DFT results

crystal	symmetry	case	theory	result	expt.
ordered InTe0.5S0.5	-	free-standing 2D crystal	DFT (r2SCAN)	ionization potential 5.49 eV	-
1T-hafnium(IV) sulfide	P-3m1, #164	free-standing 2D crystal, 2-layer slab	optB88-vdW	ionization potential 6.60 eV	-
W	Im-3m	-	DFT (PBEsol)	density of states within about 0.4 eV of the Fermi level 0.483 states/eV per atom; Drude plasma energy (mean over directions) 7.763 eV; resistivity times mean free path, ρλ (mean over directions) 7.923 10⁻¹⁶ Ω m²	plasma energy = 7 eV (infrared surface-wave interferometry); W (Im-3m): product of resistivity and mean free path = 10.1 10⁻¹⁶ Ω m² (film, by Fuchs' model, Fuchs-Sondheimer fit of resistivity against thickness)
zinc silicon nitride (ZnSiN2)	R3m, #160	neutral nitrogen-site vacancy (next to 3 Si and 1 Zn), biaxially strained by -1.2% in the (0001) plane (ordered-cell indices), supercell of 28 atoms, chemical potentials of the pure elements	SevenNet-0 (machine-learned potential)	formation energy 4.20 eV	-